First-principles data

BaZnCl4 [Pbcn], neutral Cl interstitial, 24-atom cell
functional: HSE12
theoretical largest energy gap near the Fermi level: 3.554 eV
theoretical HOMO-LUMO gap: 2.584 eV
cell spin magnetic moment: 1 μB
maximum spin magnetic moment on a single atom: 0.612 μB

ordered Hg0.25Zn0.75Se [Cm, no. 8], Al substitutional on Hg (site 2 of 2), 16.7% Al substitution
functional: HSE06
theoretical largest energy gap near the Fermi level: 1.533 eV
theoretical HOMO-LUMO gap: 0.000 eV

Cs2PdH2 [I4/mmm], neutral H vacancy, 25-atom cell
functional: revPBE0
theoretical largest energy gap near the Fermi level: 1.802 eV
theoretical HOMO-LUMO gap: 1.802 eV
cell spin magnetic moment: 1 μB
maximum spin magnetic moment on a single atom: 0.183 μB

PtS4F [P-1]
functional: DD-r2SCANH
theoretical largest energy gap near the Fermi level: 2.591 eV
theoretical HOMO-LUMO gap: 2.591 eV

LiB6C [Amm2, no. 38], Be substitutional on Li, site fraction 1/8
functional: HSE06
theoretical largest energy gap near the Fermi level: 1.184 eV
theoretical HOMO-LUMO gap: 0.000 eV

barium yttrium oxide [Cmcm, no. 63], neutral O vacancy (next to 3 Y), cell size N_atoms = 28
functional: HSE06
theoretical largest energy gap near the Fermi level: 3.589 eV
theoretical HOMO-LUMO gap: 0.606 eV
cell spin magnetic moment: 0.000 μB
maximum spin magnetic moment on a single atom: 0.000 μB

InPb2I5 [Fmmm]
functional: r2SCAN
theoretical largest energy gap near the Fermi level: 2.105 eV
theoretical HOMO-LUMO gap: 2.105 eV

Na2HSI [P-1], Bi substituting for S, 1 in 6
functional: HSE06
theoretical largest energy gap near the Fermi level: 0.817 eV
theoretical HOMO-LUMO gap: 0.788 eV
cell spin magnetic moment: 1 μB

Cs3CuF6 [P-1]
functional: DD-r2SCANH
remark: doubtful
theoretical largest energy gap near the Fermi level: 6.833 eV

tetragonal lanthanum vanadate [I41/amd, no. 141], Nb substitutional on vanadium, site fraction 1/6
functional: vdW-DF-cx
theoretical largest energy gap near the Fermi level: 3.182 eV
theoretical HOMO-LUMO gap: 3.182 eV
experiment: undoped LaVO4 (monoclinic monazite, P21/c): band gap 3.5 eV (powder)

SnSrF6 [P312, no. 149]
functional: HSEsol
theoretical largest energy gap near the Fermi level: 7.974 eV
theoretical HOMO-LUMO gap: 7.974 eV

CaMnCl4, sheet
functional: HSE06
theoretical largest energy gap near the Fermi level: 5.216 eV
theoretical HOMO-LUMO gap: 5.216 eV
maximum spin magnetic moment on a single atom: 4.639 μB

ZnSnMg2O4 [Pmm2, no. 25]
functional: rVV10
theoretical largest energy gap near the Fermi level: 0.809 eV
theoretical HOMO-LUMO gap: 0.809 eV

zinc metavanadate [Amm2, no. 38], neutral He interstitial, cell size N_atoms = 36
functional: HSE06
theoretical largest energy gap near the Fermi level: 3.309 eV
theoretical HOMO-LUMO gap: 3.309 eV
experiment: undoped ZnV2O6 (C2/m): band gap 2.09 eV (powder, diffuse reflectance)

ZnCd5Se3Te3 [P3m1, no. 156]
functional: r2SCANh
theoretical largest energy gap near the Fermi level: 1.228 eV
theoretical HOMO-LUMO gap: 1.228 eV

MnBaAs2O8 [C2/m, no. 12]
functional: DSH
remark: not the ground state
theoretical largest energy gap near the Fermi level: 4.529 eV
theoretical HOMO-LUMO gap: 4.529 eV
maximum spin magnetic moment on a single atom: 2.903 μB

InAl2As3 [Cc]
functional: HSE06
theoretical largest energy gap near the Fermi level: 1.971 eV
theoretical HOMO-LUMO gap: 1.971 eV

tin(IV) sulfide [Fd-3m, no. 227], Au substitutional on Sn, 12.5% Au substitution
functional: r2SCAN-L
theoretical largest energy gap near the Fermi level: 0.480 eV
theoretical HOMO-LUMO gap: 0.000 eV
experiment: SnS2 (P-3m1): band gap 2.1 eV (n-type)

HgTi2Cl4 [P-1, no. 2], Br substitutional on Cl (site 2 of 2), site fraction 1/16
functional: HSE06+D3(BJ)
remark: doubtful: the cells may differ in a second way, such as a distortion that only some of them made, so their differences needn't come from the stated change
theoretical largest energy gap near the Fermi level: 0.874 eV
theoretical HOMO-LUMO gap: 0.874 eV

Zn3AsCl3 [Pm], neutral Zn vacancy (site 2 of 3), 28-atom cell
functional: evGW@r2SCAN
theoretical largest energy gap near the Fermi level: 3.182 eV
theoretical HOMO-LUMO gap: 3.182 eV

molybdenum tetrabromide [C2/m, no. 12], neutral Br vacancy (site 1 of 3), cell size N_atoms = 30
functional: HISS
theoretical largest energy gap near the Fermi level: 0.490 eV
theoretical HOMO-LUMO gap: 0.000 eV
cell spin magnetic moment: 9 μB
maximum spin magnetic moment on a single atom: 1.676 μB

TaGdNaKO5 [P4/nmm, no. 129]
functional: vdW-DF2
theoretical largest energy gap near the Fermi level: 2.757 eV
theoretical HOMO-LUMO gap: 2.757 eV

3R beta-CuCNS, Cd substitutional on Cu, 6.25% Cd substitution
functional: HSE06
theoretical largest energy gap near the Fermi level: 1.558 eV
theoretical HOMO-LUMO gap: 1.156 eV
cell spin magnetic moment: 1 μB
maximum spin magnetic moment on a single atom: 0.215 μB
experiment: undoped CuCNS (beta, hexagonal (rhombohedral), R3m): band gap 3.6 eV (powder, UV-visible absorption)

Ba3Sn2O7 [I4/mmm], V substituting for Sn, 1 in 4
functional: N12-SX
remark: doubtful
theoretical largest energy gap near the Fermi level: 3.046 eV

Al2Cu2SSe3 [C2, no. 5], Co substitutional on Cu, 12.5% Co substitution
functional: HSE06
theoretical largest energy gap near the Fermi level: 1.740 eV
theoretical HOMO-LUMO gap: 1.740 eV
cell spin magnetic moment: 2 μB
maximum spin magnetic moment on a single atom: 1.872 μB

GaIn6ScN8 [Pm, no. 6], neutral In vacancy (site 5 of 6), cell size N_atoms = 32
functional: HSE12s
theoretical largest energy gap near the Fermi level: 1.106 eV
theoretical HOMO-LUMO gap: 1.106 eV
cell spin magnetic moment: 3 μB
maximum spin magnetic moment on a single atom: 0.772 μB

GaAgSe2O8 [C2/m, no. 12]
functional: RS-DDH
theoretical largest energy gap near the Fermi level: 4.419 eV
theoretical HOMO-LUMO gap: 4.419 eV

GaSb [P42/mnm]
functional: HSE06
theoretical largest energy gap near the Fermi level: 0.708 eV
theoretical HOMO-LUMO gap: 0.708 eV
experiment: GaSb (phase not stated): band gap 0.7 eV (direct, Γ15v-Γ1c transition)

AgInTe2 [I-42d]
functional: r2SCAN+rVV10
theoretical largest energy gap near the Fermi level: 0.559 eV
theoretical HOMO-LUMO gap: 0.559 eV
experiment: band gap 0.96 eV (chalcopyrite)

lead sulphide [P21/m, no. 11], Al substitutional on Pb (6-fold site), site fraction 1/16
functional: HSE06
theoretical largest energy gap near the Fermi level: 1.367 eV
theoretical HOMO-LUMO gap: 0.000 eV
experiment: undoped PbS (cubic, Fm-3m): band gap 0.41 eV (298 K)

Mg2KRbH6 [P4/mmm, no. 123], Na substitutional on K, site fraction 1/4
functional: HSE06
theoretical largest energy gap near the Fermi level: 3.441 eV
theoretical HOMO-LUMO gap: 3.441 eV

cadmium silicon phosphide chalcopyrite, vanadium substitutional on Cd, site fraction 1/10
functional: PBEsol0
remark: doubtful
theoretical largest energy gap near the Fermi level: 1.922 eV
experiment: undoped CdSiP2 (I-42d): band gap 2.2 eV